compound & symmetry & experimental value & theory & remark & result \\
\hline
FeCu2In4 & I4/mmm & - & hybrid DFT (HSE06) & not the ground state & density of states within about 0.2 eV of the Fermi energy 0.310 states/eV per atom; degree of spin polarisation around E$_{F}$ -7.02 %; max. atomic spin moment m$_{s}$ 2.773 μB \\
Cu$_{2}$ZnSnS$_{4}$ & I-42m & Cu2ZnSnS4 (I-4): volume = 20.02 Å³/atom (293 K, diffraction) & hybrid DFT (HSE06) & - & volume per atom 20.2 Å^3/atom \\
Rb$_{2}$NaRhI$_{4}$Br$_{2}$ & C2/m & - & DFT (LDA) & doubtful & relative permittivity ε$_{r}$ (electronic contribution, averaged over directions) 4.702; mean long-wavelength refractive index 2.168 \\
Cu$_{2}$CdSiS$_{4}$ & I-42m & - & DFT (PBEsol) & without LO-TO splitting & highest phonon wavenumber at q = 0 (without LO–TO splitting) 501 cm-1 \\